First-principles data

According to AM05, CsTlRuBr6 (cesium thallium ruthenium bromide) in F-43m has a density of electronic states g(E) within roughly 0.2 eV on either side of the Fermi level of 0.684 states/eV per atom, a near-EF spin polarization of -99.79 % and a maximum local spin moment of 1.409 Bohr magnetons.
According to PET-MAD-S 1.6 (machine-learned potential), Ag2TcF6 (silver technetium fluoride) in P-3m1 has a cell volume per atom of 13 Å^3/atom.
According to PET-OMat-S (machine-learned potential), S2 Sc3 Si1 in Immm ((001) in-plane biaxial strain of +1%, no out-of-plane cell relaxation) has an energy difference ΔE with respect to the unstrained lattice of 2.513 meV/atom and an average in-plane stress (tensile positive) of 2.080 GPa.
According to r2SCAN, MgAuP (magnesium gold phosphide) in P63/mmc has a density ρ of 7.685 g/cm3, a mean nearest-neighbour (NN) spacing of 2.609 angstrom, a length of lattice vector a of 4.169 angstrom, a length of lattice vector c of 7.243 angstrom and an avg. NN distance at the Mg site (12 neighbors) of 3.012 angstrom.
According to PBEsol, Ba2PrRuO6 (barium praseodymium ruthenium oxide) in P4/mmm has a density of electronic states g(E) within roughly 0.2 eV on either side of the Fermi level of 0.624 states/eV per atom, a near-EF spin polarization of 13.40 % and a maximum local spin moment of 1.170 Bohr magnetons. When Ba2PrRuO6 (P21/c) is measured, the ordered moment is 2.2 μB (powder, for Pr, 7 K, neutron diffraction).
At the PBEsol+D3(BJ) level, cubic perovskite LiBaH3 shows an enthalpy of formation of -0.7 eV per atom.
At the r2SCAN level, Ag in Fm-3m (+0.75% biaxial strain in the (111) plane) (remark: doubtful: the k-mesh, or the interpolation on it, may be too coarse) shows an energy difference ΔE with respect to the unstrained lattice of 0.801 meV/atom and an average in-plane stress (tensile positive) of 1.172 GPa.
At the PBEsol level, Ta3Pt2 intermetallic in I4/mmm (in the Ta3Au2 lattice) shows a calculated electronic band gap of 0.0 eV.
According to r2SCAN, SrNiIrSn2 intermetallic in P4/nmm has a density of electronic states g(E) within roughly 0.2 eV on either side of the Fermi level of 0.581 states/eV per atom.
According to r2SCAN+D3(BJ), Te2Se in P63mc (+3% uniaxial strain along [0001]) has an energy difference ΔE with respect to the unstrained lattice of 1.992 meV/atom and a σ_uniaxial (tensile > 0) of 0.710 GPa.
At the MACE-MPA-0 (machine-learned potential) level, C1 Mo2 N1 Nb2 in P3m1 shows a minimum optical phonon frequency ω_min at the Γ point (imaginary modes negative) of 55.66 cm^-1.
According to RPA@PBEsol, Fe2CoPd intermetallic in I4/mmm (remark: doubtful: it includes the strain energy of another functional's geometry) has an enthalpy of formation of 0.0 eV per atom.
According to PET-MAD-S 1.6 (machine-learned potential), post-aragonite CaCO3 (external pressure of 4 GPa) has a cell volume per atom of 10 Å^3/atom. When CaCO3 (R-3c) at ambient pressure is measured, the volume is 12.27 Å³/atom (diffraction).
According to rev-vdW-DF2, WFe2Ni5 intermetallic in I4/mmm has a density of electronic states g(E) within roughly 0.2 eV on either side of the Fermi level of 0.963 states/eV per atom, a near-EF spin polarization of -67.25 % and a maximum local spin moment of 2.098 Bohr magnetons.
At the r2SCAN level, FeIr4In3 intermetallic in P4/mmm shows a density of electronic states g(E) within roughly 0.2 eV on either side of the Fermi level of 0.355 states/eV per atom, a near-EF spin polarization of -26.72 % and a maximum local spin moment of 3.510 Bohr magnetons.
At the HSE06 level, ordered In0.6Ga0.4As0.6Sb0.4 in Imm2 shows a calculated lowest direct bandgap of 0.195 eV.